DFT results

Sn2Si4C3Ge3 (space group P3m1, #156) by LAK -> theoretical bandgap 0.0 eV
Sc2YAlN4 (space group Cm) by vdW-DF-cx -> theoretical bandgap 0.4 eV
WMoTe4 (space group P-6m2), -0.8% uniaxial strain along [1-100] by rVV10 -> theoretical bandgap 0.7 eV
SrAl2HfO6 (strontium aluminum hafnium oxide) (space group Imm2, #44) by PBEsol -> theoretical bandgap 4.0 eV
Ga2Al2PAs3 (space group P-4m2, #115), -1% (001) biaxial strain by LDA -> theoretical bandgap 1.1 eV
intermetallic Co2CuIn (space group P3m1, #156), in the unit cell of Co2CuAl by PW91 -> theoretical bandgap 0.0 eV
ordered Mg0.8Cd0.2O (space group Immm, #71) by HSE06@PBE -> theoretical bandgap 3.9 eV
MoSSe, 2D slab, +2% in-plane biaxial strain by r²SCAN -> theoretical bandgap 1.1 eV
alpha-CsPbI3 (space group Pm-3m) by PBE -> theoretical bandgap 1.5 eV
GeSiN2O (space group Cm, #8), -1.5% (001) biaxial strain by HSE03 -> theoretical bandgap 5.1 eV
InAlO3 (indium aluminum oxide) (space group Imma, #74) by GW (G0W0 from PBE) -> theoretical bandgap 3.4 eV
Na6PBi (space group P-6m2, #187), +1.5% (0001) biaxial strain by PBEsol0 -> theoretical bandgap 1.0 eV
wurtzite MgO by GW (G0W0 from PBE) -> theoretical bandgap 5.6 eV; vs expt.: MgO (rock-salt, Fm-3m): band gap = 8.0 eV (approximate value)
beta-NaS by GW (G0W0 from PBEsol) -> theoretical bandgap 2.8 eV
Pb2In2O5 (lead indium oxide) (space group Ima2, #46) by RPBE -> theoretical bandgap 1.4 eV
ordered Hf0.5Zr0.5S2 (space group P-3m1, #164), +1.5% (0001) biaxial strain by GW (G0W0 from PBE) -> theoretical bandgap 1.6 eV
ZrO2 (space group P42/nmc) by HSEsol -> theoretical bandgap 5.7 eV; vs expt.: band gap = 5.8 eV (tetragonal)
ordered Ge0.5Si0.5O2 (space group P2_1/c, #14), uniaxial strain ε = +1% along [001] by HSE06@PBE -> theoretical bandgap 4.5 eV
NaCl-type CsBr, at 3 gigapascals by GW (G0W0 from PBE) -> theoretical bandgap 7.1 eV; vs expt.: CsBr (Pm-3m) at ambient pressure: band gap = 7.18 eV
BAlP2 (space group R3m, #160) by PW91 -> theoretical bandgap 0.5 eV
CdHgZn2S4 (cadmium mercury zinc sulfide) (space group P3m1, #156), under biaxial strain of -3% in the (0001) plane, other dimensions fixed by HSE06 -> theoretical bandgap 1.7 eV
Ge3SO6 (space group Cmcm) by rev-vdW-DF2 -> theoretical bandgap 2.8 eV
TaVO5 (tantalum vanadium oxide) (space group Pnma, #62), -2.4% (001) biaxial strain by HSE06 -> theoretical bandgap 3.5 eV
Na2SnPbI6 (sodium tin lead iodide) (space group P4/mmm, #123) by PBEsol -> theoretical bandgap 0.5 eV
Na6S5O (space group P31m, #157), +2.4% (0001) biaxial strain by mBJ -> theoretical bandgap 2.0 eV
h-BN (space group P6_3/mmc, #194) by rev-vdW-DF2 -> theoretical bandgap 3.5 eV; vs expt.: band gap = 6.0 eV (hexagonal, direct)
rock salt SrS by GW (G0W0 from LDA) -> theoretical bandgap 4.1 eV; vs expt.: band gap = 4.1 eV
InAlPSb (space group P3m1, #156) by r²SCAN -> theoretical bandgap 0.4 eV
CuPt-ordered In0.5Al0.5P, uniaxial strain ε = +2.25% along [11-20] by HSE06@PBE -> theoretical bandgap 2.0 eV; vs expt.: In0.5Al0.5P (alloy, F-43m): smallest direct gap = 2.69 eV (film, 5 K)
K2AgBiI6 (potassium silver bismuth iodide) (space group Fm-3m, #225) by revPBE -> theoretical bandgap 0.7 eV
intermetallic TiTaNb2 (space group Pmmm, #47) by LDA -> theoretical bandgap 0.0 eV
HgMg5Se2Te4 (space group P3m1, #156) by PBEsol -> theoretical bandgap 0.6 eV